{"compound": "ZrPd3Al2", "space_group": "P4/mmm", "method": "r2SCAN", "mean Bader charge (Zr) [e]": 1.28, "mean Bader charge (Pd) [e]": -1.66, "mean Bader charge (Al) [e]": 1.85}
{"compound": "PuGa2", "space_group": "P6/mmm", "method": "r2SCAN", "mean Bader basin volume (Pu) [Å³]": 21.8, "mean Bader basin volume (Ga) [Å³]": 19.6}
{"compound": "La2Ni2Pt5In", "space_group": "P4/mbm", "method": "r2SCAN", "plasma frequency [eV]": 2.63, "rms Fermi velocity [×10⁵ m/s]": 2.51, "resistivity times mean free path [×10⁻¹⁶ Ω m²]": 21.8, "lowest plasma frequency [eV]": 2.48, "highest plasma frequency [eV]": 2.90, "resistivity times mean free path along best axis [×10⁻¹⁶ Ω m²]": 17.4}
{"compound": "La3Mg4Ge4", "space_group": "Immm", "method": "r2SCAN", "nearest neighbours (Ge–Ge) [Å]": 2.48, "nearest neighbours (Mg–Ge) [Å]": 2.58, "nearest neighbours (La–Mg) [Å]": 3.33, "nearest neighbours (La–Ge) [Å]": 3.36}
{"compound": "Pd8Au2In", "space_group": "C2/m", "method": "r2SCAN", "mean Bader charge (Pd) [e]": -0.08, "mean Bader charge (Au) [e]": -0.14, "mean Bader charge (In) [e]": 0.89}
{"compound": "Y2O2S", "space_group": "P63/mmc", "method": "r2SCAN", "mean Bader charge (Y) [e]": 2.16, "mean Bader charge (O) [e]": -1.44, "mean Bader charge (S) [e]": -1.43}
{"compound": "HfV6Sn4", "space_group": "R-3m", "system": "119Sn Mössbauer spectrum", "method": "r2SCAN", "mean isomer shift against CaSnO3 or SnO2 [mm/s]": 1.61}
{"compound": "C12H24Cl2CuMn2N4O8", "space_group": "P-1", "method": "r2SCAN+SOC", "orbital moments (spins along [0.28 1 −0.35], Cu) [μB]": 0.020, "orbital moments (spins along [1 0.01 −0.01], Cu) [μB]": 0.047}
{"compound": "Cu14ZnGe", "space_group": "Amm2", "method": "r2SCAN", "electrons per atom (filled shells, Ge 4p)": 3.6, "band centre from the Fermi level (filled shells, Ge 4p) [eV]": -4.63}
{"compound": "pyrochlore Dy2Ti2O7", "method": "r2SCAN", "remark": "4f levels left out", "gap slope with pressure [meV/GPa]": 12.8, "theoretical gap slope with log volume [eV]": -2.67, "theoretical least direct gap slope with log volume [eV]": -2.10, "hydrostatic bulk modulus [GPa]": 209, "measured": "bulk modulus 197 GPa (single crystal, resonant ultrasound spectroscopy)"}
{"compound": "C22H26CdCl2N6O12", "space_group": "P-1", "method": "r2SCAN+rVV10", "electron density of states mass [m_e]": 9.8, "effective density of conduction states at 300 K [per cm³]": 7.7e+20, "distance to the next conduction band [eV]": 0.17, "hole mass [m_e]": 18, "hole density of states mass [m_e]": 13, "effective density of valence states at 300 K [per cm³]": 1.2e+21}
{"compound": "Ag5Te6", "space_group": "C2/m", "method": "r2SCAN+rVV10", "interband ε2 (3 eV)": 1.5, "interband ε2 (5 eV)": 6.8}
{"compound": "GdAcO3", "space_group": "Pnma", "method": "r2SCAN", "electron mass (along b) [m_e]": 0.35, "electron mass (along c) [m_e]": 0.39, "electron mass (along a) [m_e]": 0.39}
{"compound": "Ra2ScPaO6", "space_group": "Fm-3m", "method": "r2SCAN shifted to the HSE06 gap", "refractive index at long wavelengths": 1.99, "electronic permittivity": 3.96, "refractive index at 589 nm": 2.02, "Abbe number": 45, "onset of direct absorption at 1 per μm [eV]": 5.94, "theoretical onset above band gap [eV]": 0.60}
{"compound": "Mn3Fe", "space_group": "P4/mmm", "method": "r2SCAN", "remark": "metallic, and in good metals electrons carry most of the heat", "bulk over shear modulus": 1.21, "longitudinal sound speed [km/s]": 5.29, "transverse sound speed [km/s]": 3.31, "mean sound speed [km/s]": 3.65, "Debye temperature [K]": 454, "minimum lattice thermal conductivity [W/(m K)]": 1.2}
{"compound": "C30H24N10O2", "space_group": "P-1", "method": "r2SCAN+rVV10", "electrons per atom (filled shells, N 2p)": 3.4, "band centre from the valence band top (filled shells, N 2p) [eV]": -4.91}